First-principles data

orthorhombic L-cysteine (C3H7NO2S)
functional: MACE-MPA-0+D3(BJ) (machine-learned potential)
formation energy per atom: -0.60 eV atom⁻¹
expt.: formation enthalpy = -534.1 kJ/mol (quoted from NIST WebBook)

MgSiO3 (P21/c), +1% biaxial strain in the (100) plane
functional: r2SCAN+D3(BJ)
harmonic mean of the directional hole effective masses: 5.684 m₀
energy difference ΔE with respect to the unstrained lattice: 1.283 meV per atom
mean in-plane stress σ∥ (positive = tensile): 1.935 GPa

Cu2Se3 (#63)
functional: rev-vdW-DF2
cell volume per atom: 21.1 Å^3/atom

Zr2Ta2FeCo (#90)
functional: MS1
cell volume per atom: 16.5 Å^3/atom

B8N2AsP3Sb2 (#5)
functional: SCAN
average electron effective mass: 0.30 m₀

Cs2HI (P4/mbm), +0.5% biaxial strain in the (001) plane
functional: PET-OMAD-S+D3(BJ) (machine-learned potential)
energy difference ΔE with respect to the unstrained lattice: 0.146 meV per atom
mean in-plane stress σ∥ (positive = tensile): 0.122 GPa

Ti2Ta5 (#166), uniaxial strain ε = +2% along [11-20]
functional: PBEsol
electronic density of states near the Fermi level (within about 0.2 eV): 1.651 states/eV per atom
energy difference ΔE with respect to the unstrained lattice: 3.034 meV per atom
σ (uniaxial, tension positive): 2.766 GPa

strontium orthoplumbate (#139)
functional: B3PW91
calculated energy band gap: 2.85 eV
expt.: Sr2PbO4 (Pbam): optical gap = 1.75 eV (roughly, at room temperature, by diffuse reflectance, on a powder)

Ti4Ni (#87)
functional: SevenNet-0 (machine-learned potential)
wavenumber of the lowest-lying optical phonon at the Brillouin zone centre (negative if imaginary): 92.60 cm^-1

BaAg2As2 (#139), uniaxial strain ε = +1.6% along [001]
functional: r2SCAN
avg. transverse strain εT: -0.597 %

Ta4CoW5 (P4/mmm)
functional: PET-OMat-S (machine-learned potential)
formation energy per atom: 0.01 eV atom⁻¹

rock-salt cadmium telluride (#225), uniaxial strain ε = +1.6% along [001]
functional: SCAN
electronic density of states near the Fermi level (within about 0.2 eV): 0.431 states/eV per atom
avg. Fermi velocity vF: 5.298 10⁵ m/s

K2PtC6N6 (#162)
functional: r2SCAN
compression modulus: 16 GPa

FePtBi6 (#12)
functional: r2SCAN
mean distance between the Bi site and its first-shell neighbors: 2.895 Å

MgAg5 (#12)
functional: SevenNet-0 (machine-learned potential)
cell volume per atom: 18.1 Å^3/atom

MnFe3 (#225)
functional: HSE06
calculated energy band gap: 0.00 eV

CaMg5Se6 (C2/m)
functional: HSE06
unit cell dimension a: 6.789 Å
unit cell dimension b: 11.77 Å
length of lattice vector c: 6.785 Å
theoretical density: 4.129 g/cc
mean NN distance: 2.702 Å
∠(a, c) of the conventional cell: 109.5 °

Pb3STe2 (#164)
functional: r2SCAN+rVV10
formation energy per atom: -0.56 eV atom⁻¹

Sn7S2SeTe4 (#160)
functional: r2SCAN
theoretical density: 5.939 g/cc
mean NN distance: 2.965 Å
unit cell dimension a: 4.348 Å
length of lattice vector c: 76.03 Å

Cu2SiTe3 (Cc)
functional: BEEF-vdW
calculated energy band gap: 0.28 eV

Ag3Au3O4 (#166), uniaxial strain ε = +3.6% along [0001]
functional: r2SCAN
calculated energy band gap: 0.00 eV

In3Cu2Co2Sb3 (P3m1)
functional: PBEsol
formation energy per atom: -0.01 eV atom⁻¹

Nb3CN2 (Immm), +1.5% shear strain between [010] and [001]
functional: r2SCAN
electronic density of states near the Fermi level (within about 0.2 eV): 0.345 states/eV per atom
energy difference ΔE with respect to the unstrained lattice: 1.095 meV per atom
shear stress: 2.117 GPa

SrRuTeO6 (#149), under biaxial strain of -2.25% in the (0001) plane
functional: PBEsol
maximum atom-resolved spin moment: 1.218 μB
energy difference ΔE with respect to the unstrained lattice: 12.32 meV per atom
mean in-plane stress σ∥ (positive = tensile): -6.282 GPa